Simulation summary

PET-MAD-S 1.6 (machine-learned potential) predicts that orthorhombic K2CdTe2 in #72 has a mean atomic volume of 38.1 Å3/atom.

When unstrained CuAlO2 (P63/mmc) is measured, the volume is 9.99 Å³/atom (diffraction). PET-OMat-S (machine-learned potential) predicts that 2H delafossite copper aluminum oxide (-2% (11-20) biaxial strain) has a mean atomic volume of 9.9 Å3/atom.

DFT (PBEsol) predicts that hexagonal LiAgF2 in #194 has a mean atomic volume of 10.7 Å3/atom.

Experimentally, Ta2O5 (Pmmm) at ambient pressure has a volume of 12.73 Å³/atom (diffraction). PET-OMAD-S (machine-learned potential) gives orthorhombic tantalum pentoxide in #65 (at 4.5 GPa) a mean atomic volume of 13.5 Å3/atom.

TM gives cubic RuZn6 in #225 a mean atomic volume of 14.7 Å3/atom.

In the lab, unstrained SiO2 (P3121) shows a volume of 12.56 Å³/atom (diffraction). r2SCAN meta-GGA gives beta-cristobalite silica in #122 (ε_[100] = +3%, uniaxial) a mean atomic volume of 15.6 Å3/atom.

PET-OMAD-S (machine-learned potential) predicts that monoclinic ordered ScAl0.25Ga0.75 in #8 (at 20 GPa) has a mean atomic volume of 15.8 Å3/atom.

r2SCAN meta-GGA predicts that orthorhombic In3AsSb2 in #25 has a mean atomic volume of 32.9 Å3/atom.

optB88-vdW gives monoclinic HfTeSe in #12 a mean atomic volume of 28.7 Å3/atom.

r2SCAN meta-GGA gives Ba2HfTiRh2As4 in C222 a mean atomic volume of 22.9 Å3/atom.

vdW-DF2 predicts that trigonal ZrVBr6 in #162 (at 3 GPa) has a mean atomic volume of 28.5 Å3/atom.

In experiments on Zr3Cu4Si2 (P-62m), the volume is 15.55 Å³/atom (diffraction). PET-MAD-S 1.6 (machine-learned potential) gives hexagonal Zr3Cu4Si2 in #189 a mean atomic volume of 15.4 Å3/atom.